Simulation summary

- wurtzite GaSb (space group #186): DFT (PBEsol) (remark: doubtful: the gap is so narrow that the bands may be crossed or inverted) calculated band gap 0.02 eV [measured: GaSb (P63mc): band gap 0.84 eV (nanostructure, monochromated valence EELS onset)]
- AuCl, 2D sheet, biaxial strain ε∥ = -0.5%: SCAN ionization potential 5.69 eV
- Hf₂N₂S (space group #164): DFT-LDA calculated band gap 0.75 eV
- Au₂AgInSn₄ (space group #10): PET-OMat-S (machine-learned potential) shear modulus (Hill average) 6.67 GPa, Young's modulus (Hill average) 19.14 GPa, Poisson's ratio (Hill average) 0.434, longitudinal speed of sound in a polycrystal 2.564 km/s, transverse speed of sound in a polycrystal 0.872 km/s, elastic Debye temperature 99.91 K